Simulation summary

Zr2MoIn in P4/mmm by r²SCAN -> average volume per atom 20.4 Å^3/atom
Na2AlBO4 in I-4, #82 by r²SCAN -> average volume per atom 10.3 Å^3/atom
La5SbTe5 in C2/m, #12 by r2SCAN+rVV10 -> average volume per atom 36.7 Å^3/atom
AgPbF6 (silver lead fluoride) in P-1, #2 by r²SCAN -> average volume per atom 15.3 Å^3/atom
Nd3Th8 in R-3m by r²SCAN -> average volume per atom 32.7 Å^3/atom
alpha-BaZn2As2 in Pnma by r²SCAN -> average volume per atom 23.2 Å^3/atom; vs observed: volume = 23.19 Å³/atom (diffraction)
Li2MgH4 in P4122 by r2SCAN+rVV10 -> average volume per atom 9.7 Å^3/atom
Ca2BiF (calcium bismuth fluoride) in Cmcm, #63 by r2SCAN+rVV10 -> average volume per atom 24.8 Å^3/atom
KNaMg2Si4O10F2 in C2/m by r²SCAN -> average volume per atom 12.1 Å^3/atom; vs observed: volume = 12.02 Å³/atom (diffraction)
LiIr2Si (lithium iridium silicide) in Fm-3m, #225 by r²SCAN -> average volume per atom 12.0 Å^3/atom
disulfur dibromide in Aea2, #41 by r2SCAN+D4 -> average volume per atom 29.6 Å^3/atom; vs observed: volume = 30.02 Å³/atom (diffraction)
LiCaNiH6 in F-43m by r²SCAN -> average volume per atom 8.5 Å^3/atom